Computed values

- cubic MgZnIn<sub>4</sub>O<sub>8</sub> in F-43m: DFT-r2SCAN lattice parameter a 8.948 angstrom
- W4Se7Te in P3m1, neutral Se vacancy (site 6 of 7), 36-atom cell, from the pure elements: r2SCAN+rVV10 formation enthalpy 3.4 eV
- LaRu2Si2 in I4/mmm, (100) surface, 6.3 Å film: DFT-PBEsol surface energy per unit area 2.2 J m-2
- triclinic Ga<sub>3</sub>AlP<sub>2</sub>As<sub>2</sub> in P1: DFT-r2SCAN lattice parameter a 3.935 angstrom, b 6.813 angstrom, unit-cell parameter c 6.814 angstrom
- hexagonal boron nitride (BN) in P-6m2, neutral nitrogen vacancy (site 2 of 2), 48-atom cell: mBJ computed widest gap in the density of states around E<sub>F</sub> 3.268 eV, computed energy gap between occupied and unoccupied states 0.971 eV; vs experiment: undoped BN (P-6m2): optical gap = 6.04 eV (deep-UV cryogenic micro-photoluminescence of the exciton)
- monoclinic Pd<sub>2</sub>Ni<sub>3</sub>(100) slab in C2/m, 3.7 Å film: DFT-PBEsol computed band gap E<sub>g</sub> 0.0 eV
- trigonal WMoSeTe<sub>3</sub> in P3m1, neutral oxygen interstitial defect, 24-atom cell: DFT (LDA) computed widest gap in the density of states around E<sub>F</sub> 0.454 eV, computed energy gap between occupied and unoccupied states 0.454 eV
- zinc-blende AlP in F-43m, neutral P vacancy, 54-atom cell: revPBE (remark: doubtful: the moment doesn't fit the electron count, so bands are partly filled on this k-mesh) total spin magnetic moment of the cell 0.747 μB, maximum local spin moment 0.031 μB